* BaAg2Sn2 (space group I4/mmm): TM (remark: doubtful: the cell isn't fully relaxed) volume 26.0 Å³/atom; vs measured: volume = 26.26 Å³/atom (diffraction)